Calculated properties

Formula	Symmetry	Method	Shear modulus G [GPa]	Young's modulus E [GPa]	experiment
ZrNbGe	I4/mmm	r²SCAN	68	177	-
TiNiCu	I4mm	r²SCAN	67	178	-
LiBaAlF6	P21/c	r²SCAN	24	60	-
Y2ZrN3	P-3m1	r²SCAN	147	354	-
La3CuGe3	Imm2	r²SCAN	43	107	-
Rh4Ir5	I4/mmm	r²SCAN	205	510	-
HgCd2O3	C2/m	r²SCAN	20	55	-
C11b molybdenum disilicide	-	r²SCAN	196	454	shear modulus = 166.5 GPa (tetragonal, about 96% dense, 6.041 g/cc), Young's modulus = 421.69 GPa (293 K)
InGeSe	R-3m	r²SCAN+rVV10	20	51	-
Nb2CP	P63/mmc	r²SCAN	148	366	-
Sc2O	Fd-3m	r²SCAN	40	106	-
MoN (molybdenum mononitride)	P63/mmc	r²SCAN	227	567	MoN (P63mc): shear modulus = 190 GPa (ultrasonic sound velocities)
CsAlO2	Fd-3m	r²SCAN	53	135	-
CaMoN3	C2/m	r²SCAN	53	137	-
Nb4Sn3	I4/mmm	r²SCAN	72	186	-
MgZn4Se5	I-4	r²SCAN	27	70	-
CoNi3Si4	Pm	r²SCAN	92	237	-
Nb3AlC2	P63/mmc	r²SCAN	149	362	-
TiCuSiAs	P4/nmm	r²SCAN	77	194	-
Y6CN2	C2/m	r²SCAN	36	94	-
MnNi12Sb3	P4/mmm	GGA-PBEsol	83	219	-
NaBaHg6	P-6m2	r²SCAN	6	18	-
Ba3Sn2P4	P21/c	r²SCAN+rVV10	25	64	-
CdSe2O5	C2/c	r²SCAN+rVV10	18	48	-
Hf2Sn	Pnma	r²SCAN	57	148	-
HfPd2Al5	I4/mmm	r²SCAN	84	208	-
Sc3MnC4	Immm	r²SCAN	133	315	-
Ba2HfO4	I4/mmm	r²SCAN	62	159	-
Ti5NbC3	C2/m	r²SCAN	119	298	-
CuInTe2	I-42d	r²SCAN	22	57	Young's modulus = 64 GPa (chalcopyrite, ultrasound)
Ca2Ga2Se2S3	P-3m1	r²SCAN	17	42	-
Nb4V2Si5	Ibam	r²SCAN	130	323	-